Calculated properties

## cubic PdTe (palladium monotelluride) [F-43m, #216]
DFT-LDA results
V/N: 25.3 A^3/atom
experiment: PdTe (P63/mmc): volume = 21.17 Å³/atom (diffraction)

## trigonal Bi2Mn2Ca [P-3m1, #164]
PET-OMat-S (machine-learned potential) results
remark: not the ground state
V/N: 28.1 A^3/atom

## V5Ge [Cmmm]
r2SCAN meta-GGA results
V/N: 13.4 A^3/atom

## Ga2AlN2P [P63mc]
rev-vdW-DF2 results
V/N: 14.2 A^3/atom

## monoclinic ordered Ge0.5Si0.5O2 [Cm, #8], Cm ordering, 75% unlike pairs
MACE-MPA-0 (machine-learned potential) results
V/N: 19.3 A^3/atom

## W4Nb3ReSn4 [Amm2]
DFT (PBEsol) results
V/N: 19.1 A^3/atom

## monoclinic Ag5S2Cl [C2/m, #12]
HSE06 hybrid DFT results
V/N: 21.5 A^3/atom

## YGeTaO6 [P42nm]
DFT (PBEsol) results
V/N: 11.8 A^3/atom

## tetragonal ordered PbSnS0.5Te1.5 [P4/mmm, #123]
WC results
V/N: 31.1 A^3/atom

## trigonal MgTlSbBr6 [P312, #149], at 0.5 gigapascals
DFT (PBEsol) results
V/N: 32.9 A^3/atom

## orthorhombic Zr4BaO9 [Pmmn, #59]
DFT (PBEsol) results
V/N: 15.4 A^3/atom

## orthorhombic NbZrAl4O10 [Amm2, #38]
SevenNet-l3i5 (machine-learned potential) results
V/N: 11.4 A^3/atom